{"compound": "HfS4Zr", "space_group": "P2/m", "method": "PBEsol on HSE06 bands + SOC", "remark": "doubtful", "electron mobility at 300 K (mean over directions) [cm²/(V s)]": 26.72, "electron mobility at 300 K (in the strained plane, on average) [cm²/(V s)]": 21.64, "electron mobility at 300 K (normal to the strained plane) [cm²/(V s)]": 36.88, "hole mobility at 300 K (mean over directions) [cm²/(V s)]": 23.76, "hole mobility at 300 K (in the strained plane, on average) [cm²/(V s)]": 30.70, "hole mobility at 300 K (normal to the strained plane) [cm²/(V s)]": 9.881}
{"compound": "RuGa2", "space_group": "Fddd", "method": "PBEsol on HSE06 bands + SOC", "electron mobility at 300 K (mean over directions) [cm²/(V s)]": 14.38, "electron mobility at 300 K (in the strained plane, on average) [cm²/(V s)]": 11.89, "electron mobility at 300 K (normal to the strained plane) [cm²/(V s)]": 19.36, "hole mobility at 300 K (mean over directions) [cm²/(V s)]": 696.9, "hole mobility at 300 K (in the strained plane, on average) [cm²/(V s)]": 711.8, "hole mobility at 300 K (normal to the strained plane) [cm²/(V s)]": 667.0, "measured": "hole mobility 129 cm²/(V s) (polycrystal, 95% dense, 1.1e+18 carriers per cm³, 300 K, Hall mobility, Hall effect)"}
{"compound": "AuGaS2", "space_group": "R-3m", "method": "PBEsol on HSE06 bands + SOC", "electron mobility at 300 K (mean over directions) [cm²/(V s)]": 286.0, "electron mobility at 300 K (in the basal plane) [cm²/(V s)]": 265.2, "electron mobility at 300 K (along c) [cm²/(V s)]": 327.7, "hole mobility at 300 K (mean over directions) [cm²/(V s)]": 50.73, "hole mobility at 300 K (in the basal plane) [cm²/(V s)]": 43.95, "hole mobility at 300 K (along c) [cm²/(V s)]": 64.30}
{"compound": "MgO2Zn", "space_group": "R-3m", "method": "PBEsol on HSE06 bands + SOC", "electron mobility at 300 K (mean over directions) [cm²/(V s)]": 230.3, "electron mobility at 300 K (in the basal plane) [cm²/(V s)]": 218.2, "electron mobility at 300 K (along c) [cm²/(V s)]": 254.6}
{"compound": "BGaP2", "space_group": "P-4m2", "method": "PBEsol on HSE06 bands + SOC", "electron mobility at 300 K (mean over directions) [cm²/(V s)]": 1308, "electron mobility at 300 K (along c) [cm²/(V s)]": 1951, "electron mobility at 300 K (across the stress, on average) [cm²/(V s)]": 1469, "hole mobility at 300 K (mean over directions) [cm²/(V s)]": 724.8, "hole mobility at 300 K (in the basal plane) [cm²/(V s)]": 683.0, "hole mobility at 300 K (along the stress) [cm²/(V s)]": 683.0}
{"compound": "cubic CdSe", "space_group": "F-43m", "system": "biaxially strained by -1.5% in the (111) plane", "method": "PBEsol on HSE06 bands + SOC", "electron mobility at 300 K (mean over directions) [cm²/(V s)]": 793.6, "electron mobility at 300 K (in the strained plane, on average) [cm²/(V s)]": 785.4, "electron mobility at 300 K (normal to the strained plane) [cm²/(V s)]": 810.0, "hole mobility at 300 K (mean over directions) [cm²/(V s)]": 65.14, "hole mobility at 300 K (in the strained plane, on average) [cm²/(V s)]": 80.93, "hole mobility at 300 K (normal to the strained plane) [cm²/(V s)]": 33.56, "measured": "unstrained CdSe (zincblende, F-43m): hole mobility 10 cm²/(V s) (intrinsic); unstrained CdSe (β, F-43m): electron mobility 500 cm²/(V s) (single crystal, 300 K, largest measured, nearly pure)"}
{"compound": "BeZnS2", "space_group": "P-4m2", "system": "-3% biaxial strain in the (001) plane", "method": "PBEsol on HSE06 bands + SOC", "electron mobility at 300 K (mean over directions) [cm²/(V s)]": 163.3, "electron mobility at 300 K (in the strained plane, on average) [cm²/(V s)]": 131.1, "electron mobility at 300 K (normal to the strained plane) [cm²/(V s)]": 227.6, "hole mobility at 300 K (mean over directions) [cm²/(V s)]": 87.18, "hole mobility at 300 K (in the strained plane, on average) [cm²/(V s)]": 85.43, "hole mobility at 300 K (normal to the strained plane) [cm²/(V s)]": 90.69}
{"compound": "InIrMgZr", "space_group": "F-43m", "method": "PBEsol on HSE06 bands + SOC", "electron mobility at 300 K (mean over directions) [cm²/(V s)]": 42.95, "electron mobility at 300 K (in the strained plane, on average) [cm²/(V s)]": 42.95, "electron mobility at 300 K (normal to the strained plane) [cm²/(V s)]": 42.95, "hole mobility at 300 K (mean over directions) [cm²/(V s)]": 92.73, "hole mobility at 300 K (in the strained plane, on average) [cm²/(V s)]": 92.73, "hole mobility at 300 K (normal to the strained plane) [cm²/(V s)]": 92.73}
{"compound": "Cd2SSe", "space_group": "P-4m2", "system": "biaxially strained by +4.5% in the (110) plane", "method": "PBEsol on HSE06 bands + SOC", "remark": "doubtful", "electron mobility at 300 K (mean over directions) [cm²/(V s)]": 530.0, "electron mobility at 300 K (in the strained plane, on average) [cm²/(V s)]": 532.3, "electron mobility at 300 K (normal to the strained plane) [cm²/(V s)]": 525.4, "hole mobility at 300 K (mean over directions) [cm²/(V s)]": 66.62, "hole mobility at 300 K (in the strained plane, on average) [cm²/(V s)]": 49.02, "hole mobility at 300 K (normal to the strained plane) [cm²/(V s)]": 101.8}
{"compound": "gamma-InSe", "space_group": "R3m", "system": "at 4.5 GPa", "method": "PBEsol on HSE06 bands + SOC", "electron mobility at 300 K (mean over directions) [cm²/(V s)]": 1457, "electron mobility at 300 K (in the basal plane) [cm²/(V s)]": 1173, "electron mobility at 300 K (along c) [cm²/(V s)]": 2024, "hole mobility at 300 K (mean over directions) [cm²/(V s)]": 153.8, "hole mobility at 300 K (in the basal plane) [cm²/(V s)]": 39.44, "hole mobility at 300 K (along c) [cm²/(V s)]": 382.4, "measured": "InSe (R3m): electron mobility 1390 cm²/(V s) (3.2e+14 carriers per cm³, in the basal plane, 295 K, Hall mobility, Hall effect); InSe (phase not stated) at ambient pressure: hole mobility 5 cm²/(V s)"}
{"compound": "SiSn", "space_group": "Pnnm", "method": "PBEsol on HSE06 bands + SOC", "electron mobility at 300 K (mean over directions) [cm²/(V s)]": 1549, "hole mobility at 300 K (mean over directions) [cm²/(V s)]": 4550}
{"compound": "Sr2CaSe3", "space_group": "P-3m1", "method": "PBEsol on HSE06 bands + SOC", "electron mobility at 300 K (mean over directions) [cm²/(V s)]": 54.91, "electron mobility at 300 K (in the basal plane) [cm²/(V s)]": 54.76, "electron mobility at 300 K (along c) [cm²/(V s)]": 55.20}
{"compound": "SiC", "space_group": "Imm2", "system": "at 2 GPa", "method": "PBEsol on HSE06 bands + SOC", "electron mobility at 300 K (mean over directions) [cm²/(V s)]": 1946, "measured": "SiC (4-layer polytype, P63mc) at ambient pressure: electron mobility 900 cm²/(V s) (300 K, handbook's upper value for pure samples)"}
{"compound": "AsLi6P", "space_group": "P-6m2", "method": "PBEsol on HSE06 bands + SOC", "electron mobility at 300 K (mean over directions) [cm²/(V s)]": 237.2, "electron mobility at 300 K (in the basal plane) [cm²/(V s)]": 214.5, "electron mobility at 300 K (along c) [cm²/(V s)]": 282.6, "hole mobility at 300 K (mean over directions) [cm²/(V s)]": 63.31, "hole mobility at 300 K (in the basal plane) [cm²/(V s)]": 84.55, "hole mobility at 300 K (along c) [cm²/(V s)]": 20.83}
{"compound": "HfTiS4", "space_group": "P-3m1", "system": "+1.2% biaxial strain in the (0001) plane", "method": "PBEsol on HSE06 bands + SOC", "electron mobility at 300 K (mean over directions) [cm²/(V s)]": 12.44, "electron mobility at 300 K (in the strained plane, on average) [cm²/(V s)]": 17.05, "electron mobility at 300 K (normal to the strained plane) [cm²/(V s)]": 3.229, "hole mobility at 300 K (mean over directions) [cm²/(V s)]": 33.13, "hole mobility at 300 K (normal to the strained plane) [cm²/(V s)]": 71.17}
{"compound": "AsNbOs", "space_group": "F-43m", "method": "PBEsol on HSE06 bands + SOC", "electron mobility at 300 K (mean over directions) [cm²/(V s)]": 505.1, "hole mobility at 300 K (mean over directions) [cm²/(V s)]": 155.7}